Computed values

open-framework silicon (Si24), ε_biax = -2.25% in the (001) plane, all other strains zero by PET-OMat-S (machine-learned potential) (remark: without LO-TO splitting) → maximum zone-center phonon frequency (no LO-TO splitting) 548 1/cm [expt.: unstrained Si (diamond, Fd-3m): highest zone-centre phonon = 520.2 cm⁻¹ (single crystal, 298 K, Raman scattering)]
orthorhombic Y3Co2Sn5Ge2 (Cmmm, no. 65) by PBE → max. atomic spin moment ms 0.000 Bohr magnetons
V5B2Si T2 phase, +2% biaxial strain parallel to (001) by r2SCAN → mean atomic volume 11.4 A^3/atom [expt.: unstrained V5B2Si (I4/mcm): volume = 11.38 Å³/atom (diffraction)]
tetragonal zirconia (P42/nmc, no. 137), +1.5% biaxial strain parallel to (001) by PBE0@PBE → theoretical Eg^dir 6.617 eV [expt.: ZrO2 (tetragonal, P42/nmc): smallest direct gap = 5.87 eV (film, nanostructure, 5 nm layers in Al2O3 nanolaminate, Al2O3 absorption subtracted, optical transmission and reflection)]
CuGaO2 (P3m1) by PBEsol → mean atomic volume 11.9 A^3/atom [expt.: CuGaO2 (R-3m): volume = 11.32 Å³/atom (diffraction)]
monoclinic Co2PdNi (P21/m, no. 11) by EAM (force field) → lowest ω_opt(Γ) (< 0 if imaginary) 102.1 1/cm
TiMo3C4 (C2/m), +0.5% biaxial strain in the (001) plane by PBEsol → distance from molybdenum to the furthest atom in its first coordination sphere 2.198 Å, out-of-plane strain ε⊥ for the (001) orientation -0.280 %
trigonal Ga2AlP2As (P3m1, no. 156) by WC → theoretical E_gap 1.38 eV
orthorhombic BaCd2S3 (Cmmm, no. 65) by PBE (remark: doubtful: it includes the strain energy of another functional's geometry) → ΔHf -0.88 eV per atom
tetragonal ThNi4Al8 (I4/mmm, no. 139) by r2SCAN → bulk modulus B 137 GPa
cubic BaF2 (Fm-3m) by MACE-MPA-0 (machine-learned potential) → lowest ω_opt(Γ) (< 0 if imaginary) 162.9 1/cm
orthorhombic AlB5Sb6 (Amm2, no. 38) by PBE+D3(BJ) → mean atomic volume 23.0 A^3/atom